{"formula": "Ti6O", "sg": "P-31m", "xc": "r²SCAN", "cell volume per atom [Å^3/atom]": 15.2, "measured": "volume 15.43 Å³/atom (diffraction)"}
{"formula": "Sr4FePtO8", "sg": "Cmmm", "xc": "r²SCAN", "bulk modulus K [GPa]": 126}
{"formula": "Ca5Ga6O14", "sg": "Cmc21", "case": "Li at an interstitial site", "xc": "a hydrogen-like model (on r2SCAN's band mass)", "remark": "a hydrogen-like estimate", "donor CTL below the CB minimum [eV]": 0.05, "min(E_T − E_V, E_C − E_T) for the deepest defect level [eV]": 0.05}
{"formula": "half-Heusler ZrPtSn", "xc": "r²SCAN", "bulk modulus K [GPa]": 146}
{"formula": "calcite-type InBO3", "sg": "R-3c", "xc": "GLLB-SC", "computed GLLB-SC band gap [eV]": 5.29, "measured": "band gap 5.4 eV (powder)"}
{"formula": "ordered Ba0.5Sr0.5TiO3", "sg": "P4/mmm", "case": "start: r²SCAN", "xc": "GW (G0W0 from r2SCAN)", "computed bandgap energy [eV]": 3.49, "measured": "Ba0.5Sr0.5TiO3 (alloy, Pm-3m): optical gap 3.2 eV (film, spin-coated at 8000 rpm on Si(100), annealed 850 C, reflectance Tauc plot)"}
{"formula": "PbHf2O5", "sg": "Cmmm", "xc": "G0W0 from r2SCAN (with r2SCAN's spin-orbit coupling added)", "computed min. direct gap (G0W0, incl. SOC) [eV]": 2.80, "computed offset of the smallest direct gap above the band gap in G0W0 with SOC [eV]": 0.10}
{"formula": "BaTiGeSi2O9", "sg": "Ama2", "case": "neutral vacant O site", "xc": "r²SCAN", "change in net magnetic moment per vacancy [μ_B]": 0.00}
{"formula": "BaMg2S3", "sg": "C2/m", "case": "(100) face", "xc": "r2SCAN+rVV10", "ionisation potential from a semi-local functional [eV]": 4.69, "CBM depth below vacuum (semi-local functional) [eV]": 2.32}
{"formula": "Ga4Sb2O9", "sg": "Pbam", "xc": "HSE", "computed smallest direct band-gap energy E_g,dir [eV]": 4.12}
{"formula": "HgCdSe2", "sg": "P-4m2", "case": "(100) surface", "xc": "r2SCAN+rVV10", "remark": "a learned potential puts a cut that couldn't be used 0.10 J/m² lower", "ionisation potential from a semi-local functional [eV]": 5.67, "CBM depth below vacuum (semi-local functional) [eV]": 5.54}
{"formula": "Mg8Pb", "sg": "I4/mmm", "xc": "r²SCAN", "theoretical density [g/cc]": 3.21, "energy above the convex hull of competing phases [meV per atom]": 31, "cohesive energy of the solid [eV atom⁻¹]": 1.86, "DOS at the Fermi level [per eV per atom]": 0.37}
{"formula": "Hf3Zr2Ga3", "sg": "P63/mcm", "xc": "r²SCAN", "ΔE_f [eV atom⁻¹]": -0.53}
{"formula": "ordered Mg0.5Cd0.25Zn0.25O", "sg": "I-42m", "xc": "QSGW", "computed bandgap energy [eV]": 5.26}
{"formula": "Y15CoO16(O2)8", "sg": "Cm", "xc": "r²SCAN", "remark": "the magnetic order is undecided", "net magnetic moment μ [μ_B/atom]": 0.08}
{"formula": "α-PbO2", "sg": "Pbcn", "case": "(111) surface", "xc": "r2SCAN+rVV10", "specific surface energy [J m⁻²]": 1.10}
{"formula": "Fe2Co3Ge", "sg": "Immm", "case": "(001) face, slab: large", "xc": "BEEF-vdW, on RPBE's structures", "adsorption energy ΔE_O calculated with the BEEF-vdW functional [eV]": -0.15}
{"formula": "CaCd2", "sg": "Imma", "case": "neutral vacant Ca site", "xc": "r²SCAN", "change in net magnetic moment per vacancy [μ_B]": 0.00}
{"formula": "kotulskite (PdTe)", "sg": "P63/mmc", "xc": "revTPSS", "theoretical density [g/cc]": 9.21, "DOS at the Fermi level [per eV per atom]": 0.51, "measured": "density 9.18 g/cm³ (kotulskite, nickeline type)"}
{"formula": "GaN", "xc": "DD-RSH-CAM with spin-orbit coupling", "computed bandgap energy [eV]": 3.62, "measured": "band gap 3.4 eV (2H)"}
{"formula": "Sc2GeS", "sg": "I41/amd", "xc": "r²SCAN", "computed bandgap energy [eV]": 0.00}
{"formula": "CaNiGe3", "sg": "I4mm", "xc": "r²SCAN", "net magnetic moment μ [μ_B/atom]": 0.00}
{"formula": "Ti3MoIr2", "sg": "Cmmm", "xc": "r²SCAN", "cell volume per atom [Å^3/atom]": 15.0}
{"formula": "Ti6CN2", "sg": "P42/mnm", "case": "dilute limit of Pb doping", "xc": "r²SCAN", "Pb solution energy E_sol [eV]": 4.90, "enthalpy of dissolution per Pb atom at saturation [eV]": 5.42, "ΔV per Pb atom [Å^3]": 9.5}